| Compound | Symmetry | Case | Functional | Remark | Result | measured |
|---|---|---|---|---|---|---|
| GaAl2N3 (gallium aluminum nitride) | P63mc, hexagonal | - | revPBE+D3(BJ) | - | electron effective mass m* 0.26 mₑ | - |
| zincblende indium(III) antimonide | F-43m, cubic | uniaxially strained by -1% along [111] | PET-MAD-S 1.6 (machine-learned potential) | without LO-TO splitting | maximum zone-center phonon frequency (no LO-TO splitting) 177 1/cm | unstrained InSb (zinc blende, F-43m): highest zone-centre phonon = 180 cm⁻¹ (Raman spectroscopy) |
| Ge3Si3N8 | Cc, monoclinic | +2% (010) biaxial strain | GGA-PBE | - | cell length a 8.247 Å; b lattice parameter 13.75 Å; unit-cell edge length c 5.934 Å; density 4.089 g/cm^3; average nearest-neighbor distance ⟨dNN⟩ 1.793 Å; minimum first-shell distance around Ge 1.831 Å | - |
| Cd2SeTe | P-4m2, tetragonal | -2.4% (001) biaxial strain | PBE+D3(BJ) | - | strain energy 4.563 meV per atom; average in-plane stress (tensile positive) -0.988 GPa | - |